Computed values

## GeSiO4 [C2]
PBE results
average volume per atom: 16.8 Å^3/atom

## NiSi2 [P-3m1]
SevenNet-l3i5 (machine-learned potential) results
average volume per atom: 13.1 Å^3/atom
measured: NiSi2 (Fm-3m): volume = 13.17 Å³/atom (diffraction)